Computed values

When dolomite CaMgC2O6 [R-3] (+0.8% uniaxial strain along [11-20]) is calculated with DD-r²SCANH, the theoretical smallest direct gap is 10.29 eV.
We ran HSE03 on orthorhombic AlGaSe3 [Pmm2] and found that its theoretical smallest direct gap is 1.694 eV.
We ran PBE0 on Ga4Al3N2As5 [Imm2] and found that its theoretical smallest direct gap is 1.222 eV.
We ran HSE06@PBE on monoclinic GaAl4B3As8 [Cm] and found that its theoretical smallest direct gap is 1.218 eV.
We ran r²SCAN+rVV10 on triclinic C15Bi2O15W3 [P-1] (under an applied pressure of 0.5 GPa) and found that its theoretical smallest direct gap is 2.233 eV.
We ran B1WC on trigonal Pb3Y2MoO9 [P-3m1] and found that its theoretical smallest direct gap is 3.383 eV.
We ran GW (G0W0@PBE) on rhombohedral KCl3 [R-3m] and found that its theoretical smallest direct gap is 6.080 eV.
We ran HSE06 on rhombohedral HfZr3SnO10 [R3m] and found that its theoretical smallest direct gap is 4.737 eV.
We ran evGW@r²SCAN on orthorhombic Ca3SiO [Imma] and found that its theoretical smallest direct gap is 0.958 eV. Experimentally, it has a band gap of 0.87 eV (powder, diffuse reflectance).
When monoclinic Ge4SeTe3 [Cm] ((001) biaxial strain, ε = -3.6%) is calculated with r2SCAN (remark: doubtful: this method may have relaxed the cell to another structure than the given one), the theoretical smallest direct gap is 0.778 eV.
When rhombohedral Al6Si5 [R-3c] (uniaxial [0001] strain of +2%) is calculated with HSE06, the theoretical smallest direct gap is 1.224 eV, the hole mass (harmonic mean over directions) is 0.346 m_e, the energy relative to the unstrained cell is 3.777 meV/atom and the uniaxial stress, positive in tension is 3.176 GPa.
When rhombohedral Cd3Zn4S5Se2 [R3m] is calculated with HSE06, the theoretical smallest direct gap is 1.682 eV.